DFT results

1. antipolar orthorhombic Pbca ZrO2 with cation fractions of 6.25% yttrium and 6.25% niobium, fully relaxed, single Zr28Y2Nb2O64 SQS: r2SCAN+rVV10 (remark: not checked against measurements) calculated bandgap energy (counting any defect levels) 3.62 eV
2. tetragonal (P42/nmc) ZrO2 with Al on 3.12% of the cation sites and Ta on 3.12% of the cation sites, stress-free, one quasi-random Zr30AlTaO64 cell: HSE06 on r2SCAN+rVV10 geometries (remark: not checked against measurements) calculated bandgap energy (counting any defect levels) 5.49 eV
3. layered hexagonal (held flat) AlN with Ca on 12.5% of the cation sites and Zr on 12.5% of the cation sites, stress-free, one quasi-random Al36Ca6Zr6N48 cell: HSE06 on r2SCAN+rVV10 geometries (remark: this method missed its lab check) calculated bandgap energy (counting any defect levels) 2.33 eV
4. rutile TiO2 with 4 Ti replaced by Si in a supercell of 8 formula units, Cm (No. 8), one SQS, σ_ij = 0: DD-PBE0 on r2SCAN+rVV10 geometries (remark: not checked against measurements) calculated bandgap energy 3.35 eV
5. Er-substituted GaN in the layered hexagonal phase, kept flat, with Er at 25% cation-site occupancy, fully relaxed, single Ga36Er12N48 SQS: r2SCAN+rVV10 (remark: the same calculation in HSE06 missed its lab check; 4f levels left out) calculated bandgap energy (counting any defect levels) 1.49 eV
6. (Sc, Li) co-doped anatase TiO2 (1 Sc_Ti + 1 Li_i in 8 f.u.), most stable configuration found, fully relaxed cell, P1 symmetry: HSE06 on r2SCAN+rVV10 geometries (remark: not checked against measurements; functionals give different space groups) calculated bandgap energy 3.35 eV
7. cubic AlP: RPBE//rev-vdW-DF2 (remark: has imaginary modes; on a k-mesh that can miss the band edges) calculated bandgap energy 1.70 eV; vs measured: band gap 2.45 eV (300 K, indirect absorption edge)
8. layered hexagonal (held flat) AlN with Lu on 41.7% of the cation sites, stress-free, one quasi-random Al28Lu20N48 cell: GGA-PBEsol (remark: the same calculation in HSE06 missed its lab check) calculated bandgap energy (counting any defect levels) 1.32 eV